Calculated properties

tetragonal NiAg3 (#123) by PW91 (remark: doubtful) → density of states within about 0.2 eV of the Fermi energy 0.552 states/eV per atom
tetragonal CuScO2 (#123) by AM05 → density of states within about 0.2 eV of the Fermi energy 0.289 states/eV per atom, mean Fermi speed 5.260 10⁵ m/s
Al by DFT-LDA → density of states within about 0.2 eV of the Fermi energy 0.386 states/eV per atom, mean Fermi speed 15.02 10⁵ m/s, G_VRH 34.53 GPa, Hill-averaged Young's modulus 91.21 GPa, C11 124.8 GPa, C12 64.88 GPa [observed: shear modulus = 25 GPa (approximate), Young's modulus = 68 GPa (bonding wire), C11 = 108.2 GPa (single crystal, 293 K, isothermal), C12 = 60.7 GPa (fcc, single crystal)]
tetragonal GeBiInTe4 (#119) by DFT (PBEsol) (remark: doubtful) → density of states within about 0.2 eV of the Fermi energy 0.419 states/eV per atom
rhombohedral Li2MgMnPd4 (#166), under biaxial strain of -1.2% in the (0001) plane by DFT (PBE) → density of states within about 0.2 eV of the Fermi energy 0.235 states/eV per atom, spin polarisation in the vicinity of the Fermi level -4.57 %, max. atomic spin moment ms 4.009 Bohr magnetons
tetragonal Zn4ZrSb2As2 (#123), under biaxial strain of +1.5% in the (001) plane by DFT (PBEsol) → density of states within about 0.2 eV of the Fermi energy 0.296 states/eV per atom, mean in-plane normal stress in the tension-positive convention 1.805 GPa
rhombohedral Au4Li (#166), under biaxial strain of -1.5% in the (0001) plane by PW91 → density of states within about 0.2 eV of the Fermi energy 0.273 states/eV per atom
Ga2PSb (P3m1), on the lattice of In2PSb by DFT (PBEsol) → density of states within about 0.2 eV of the Fermi energy 0.109 states/eV per atom
tetragonal Zr3Ga2 (#127) by PW91 → density of states within about 0.2 eV of the Fermi energy 1.049 states/eV per atom
Ti2CuAl (Cmmm) by rev-vdW-DF2 → density of states within about 0.2 eV of the Fermi energy 1.065 states/eV per atom, mean Fermi speed 2.961 10⁵ m/s
TiNbGe2 (Cmmm), at 10 GPa by LAK → density of states within about 0.2 eV of the Fermi energy 0.416 states/eV per atom, mean Fermi speed 4.676 10⁵ m/s
HfTe2 (P63/mmc) by r²SCAN+rVV10 → density of states within about 0.2 eV of the Fermi energy 0.174 states/eV per atom, energy relative to the 1T phase 151.0 meV atom⁻¹
orthorhombic Ti2Nb3Mo3 (#25), under biaxial strain of +1.2% in the (010) plane by rev-vdW-DF2 → density of states within about 0.2 eV of the Fermi energy 1.275 states/eV per atom
LuGa3 (Pm-3m), +3% uniaxial strain along [111] by optB88-vdW → density of states within about 0.2 eV of the Fermi energy 0.376 states/eV per atom, mean Fermi speed 7.870 10⁵ m/s, E_strained − E_unstrained 5.610 meV atom⁻¹, σ_uniaxial (tensile > 0) 2.718 GPa
CoFe (Cm), +0.8% uniaxial strain along [100] by DFT-LDA → density of states within about 0.2 eV of the Fermi energy 0.769 states/eV per atom, spin polarisation in the vicinity of the Fermi level -63.43 %, max. atomic spin moment ms 2.717 Bohr magnetons [observed: unstrained CoFe (Pm-3m): ordered moment = 2.9 μB (for Fe, ordered alloy, neutron diffraction and magnetometer)]
Au2SrSnO4 (P-3m1) by DFT-LDA (remark: doubtful: the average over energy may be far from the value at the Fermi level itself, and can even change the other way) → density of states within about 0.2 eV of the Fermi energy 0.663 states/eV per atom
tetragonal MnFePt2 (#123) by DFT (PBEsol) (remark: not the ground state) → density of states within about 0.2 eV of the Fermi energy 0.703 states/eV per atom, mean Fermi speed 4.337 10⁵ m/s, spin polarisation in the vicinity of the Fermi level -32.74 %, max. atomic spin moment ms 3.678 Bohr magnetons
hexagonal WMoP2Cl2 (#187) by PBE+D3(BJ) → density of states within about 0.2 eV of the Fermi energy 0.734 states/eV per atom
monoclinic Pt3NiGeSi3 (#6), uniaxial strain ∥ [100]: -2% by r2SCAN meta-GGA → density of states within about 0.2 eV of the Fermi energy 0.268 states/eV per atom
tetragonal Ba2MnNiO6 (#123) by DFT (PBE) → density of states within about 0.2 eV of the Fermi energy 0.978 states/eV per atom, spin polarisation in the vicinity of the Fermi level -0.22 %, max. atomic spin moment ms 2.378 Bohr magnetons
cubic PdCuPtSn (#216), fixed AgCuPtSn cell by DFT (PBE) → density of states within about 0.2 eV of the Fermi energy 0.436 states/eV per atom, mean Fermi speed 8.105 10⁵ m/s
orthorhombic CoNiSi2 (#25), under +1.5% shear between [001] and [010] by DFT-LDA → density of states within about 0.2 eV of the Fermi energy 0.452 states/eV per atom, mean Fermi speed 3.360 10⁵ m/s, max. atomic spin moment ms 0.000 Bohr magnetons, E_strained − E_unstrained 1.215 meV atom⁻¹, shear stress 2.375 GPa
LaSn3 (Pm-3m), on the lattice of LaPb3 by DFT (PBE) → density of states within about 0.2 eV of the Fermi energy 0.688 states/eV per atom, G_VRH 17.71 GPa, Hill-averaged Young's modulus 45.32 GPa, C11 51.96 GPa, C12 25.40 GPa, C44 21.48 GPa [observed: unstrained LaSn3 (Pm-3m): Young's modulus = 64 GPa (nanoindentation), C11 = 70.5 GPa (295 K, inelastic neutron scattering), C12 = 42 GPa (295 K, inelastic neutron scattering), C44 = 33.5 GPa (295 K, inelastic neutron scattering)]
monoclinic PdNi3Si4 (#6), fixed PdNi3Ge4 cell by DFT (PBEsol) → density of states within about 0.2 eV of the Fermi energy 0.302 states/eV per atom
stannite Cu2MnSnSe4 (#121), under +3.6% shear between [001] and [100] by DFT (PBEsol) → density of states within about 0.2 eV of the Fermi energy 0.215 states/eV per atom, spin polarisation in the vicinity of the Fermi level 8.88 %, max. atomic spin moment ms 4.005 Bohr magnetons, E_strained − E_unstrained 2.430 meV atom⁻¹, shear stress 0.930 GPa
cubic LaB6 (#221), uniaxial strain ∥ [001]: -0.75% by DFT (PBEsol) → density of states within about 0.2 eV of the Fermi energy 0.125 states/eV per atom, E_strained − E_unstrained 0.872 meV atom⁻¹, σ_uniaxial (tensile > 0) -3.701 GPa
orthorhombic Mo2RhPt (#25) by RPBE → density of states within about 0.2 eV of the Fermi energy 0.863 states/eV per atom
monoclinic ordered W0.25Mo0.75N (#12), under biaxial strain of +1.2% in the (100) plane by DFT (PBEsol) → density of states within about 0.2 eV of the Fermi energy 0.435 states/eV per atom, E_strained − E_unstrained 6.058 meV atom⁻¹, mean in-plane normal stress in the tension-positive convention 8.268 GPa
orthorhombic GaAlNSb (#25) by DFT (PBEsol) → density of states within about 0.2 eV of the Fermi energy 0.307 states/eV per atom, mean Fermi speed 7.340 10⁵ m/s
Heusler FeCo2In (Fm-3m), at 6 GPa by DFT (PBEsol) (remark: doubtful) → density of states within about 0.2 eV of the Fermi energy 0.312 states/eV per atom, spin polarisation in the vicinity of the Fermi level 31.63 %
orthorhombic ordered Hf0.5Ti0.5Si (#26), uniaxial strain ∥ [100]: +2.4% by LDA (VWN) → density of states within about 0.2 eV of the Fermi energy 0.267 states/eV per atom
TaSn (P63mc) by SCAN → density of states within about 0.2 eV of the Fermi energy 0.799 states/eV per atom